Simulation summary

| compound | symmetry | case | theory | remark | volume per atom [A^3/atom] | experiment |
|---|---|---|---|---|---|---|
| In3P2As | Pmn2_1 | - | DFT (PBEsol) | - | 26.3 | - |
| In3Al2As5 | I-4m2 | - | PBEsol+D3(BJ) | - | 25.2 | - |
| Ba2CdB2O6 | C2/m | +1% uniaxial strain along [010] | DFT (r2SCAN) | - | 13.7 | - |
| Pb2MgSn3Se6 | C2/m | - | DFT (PBEsol) | - | 26.3 | - |
| La4Pt4Bi3Sb | Imm2 | - | DFT (PBEsol) | - | 25.5 | - |
| AuC2N3 | Cmcm | -2.4% biaxial strain in the (001) plane | rVV10 | - | 13.6 | - |
| GaB2NAs2 | P3m1 | - | WC | - | 13.3 | - |
| ordered In0.8Al0.2As0.2Sb0.8 | R3m | - | DFT (PBEsol) | - | 32.2 | - |
| BaAg3Si | I4mm | - | hybrid DFT (HSE06) | - | 23.6 | - |
| PtAg2CuAl4 | P3m1 | - | DFT (LDA) | - | 15.3 | - |
| NaIrTe2 | P6_3/mmc | - | PBE0 | - | 26.0 | - |
| Cs2BaCd2Se4 | C2/m | +2.4% uniaxial strain along [100] | PET-OMAD-S (machine-learned potential) | - | 34.7 | - |
| Sn2Ge9Si | P3m1 | - | PET-MAD-S 1.6 (machine-learned potential) | - | 24.7 | - |
| HfIrCu | Cmcm | -2.25% biaxial strain in the (010) plane | hybrid DFT (HSE06) | - | 15.9 | - |
| ThCr2Si2-type BaRh2As2 | - | - | SevenNet-l3i5 (machine-learned potential) | - | 22.0 | - |
| CSe | Pnma | - | r²SCAN+D3(BJ) | doubtful | 27.2 | - |
| InGa4AlSb6 | P3m1 | - | PET-OMAD-S (machine-learned potential) | - | 29.6 | - |
| thallium(I) orthoborate (Tl3BO3) | P6_3/m | - | MACE-MPA-0+D3(BJ) (machine-learned potential) | - | 20.7 | volume 20.09 Å³/atom (diffraction) |
| PNO2F6 | C2/m | at 3 GPa | r²SCAN+rVV10 | - | 10.3 | - |
| WPdPt | Cmcm | +1.2% biaxial strain in the (100) plane | PET-MAD-S 1.6 (machine-learned potential) | - | 15.3 | - |
| Pd3Au3Cu3In2Sn | P-1 | - | hybrid DFT (HSE06) | - | 16.3 | - |
| InSnI2Br | Cm | - | hybrid DFT (HSE06) | - | 42.7 | - |
| RbBa2TaO5 | Immm | -1.6% biaxial strain in the (010) plane | DFT (PBEsol) | - | 17.1 | - |
| Ga3AlNAs3 | Pmm2 | - | GFN1-xTB (tight binding) | - | 20.2 | - |